Simulation summary

Calculations on CrLi2OF5 in Cm with DFT (PBEsol) yield a min. optical phonon freq. at Γ (imag. as negative) of 96.79 cm^-1.

Calculations on Sc2NiZn in Amm2 with SevenNet-l3i5 (machine-learned potential) yield a bulk elastic modulus of 65 GPa.

Calculations on galena (lead sulfide) with rVV10 yield an average volume per atom of 27.5 A^3/atom. Measurements on it find a volume of 26.06 Å³/atom (250 K, diffraction).

Calculations on AgIr2Ca2 in Immm with MACE-MPA-0 (machine-learned potential) yield an average volume per atom of 21.8 A^3/atom.

With r2SCAN meta-GGA, we obtain for ScMgTlI2Br4 in C2 a formation energy per atom of -1.64 eV atom⁻¹.

Calculations on AlScBa2O5 in Imma with r2SCAN meta-GGA yield a min. optical phonon freq. at Γ (imag. as negative) of 89.66 cm^-1.

With PET-OMAD-S (machine-learned potential), we obtain for ZrCu2Ge in Fm-3m (remark: without LO-TO splitting) a maximum zone-center phonon frequency (no LO-TO splitting) of 192 cm^-1.

With DFT (PBEsol), we obtain for NaCsSeF6 in P312 ((0001) biaxial strain, ε = +1%) (remark: without LO-TO splitting) a maximum zone-center phonon frequency (no LO-TO splitting) of 517 cm^-1.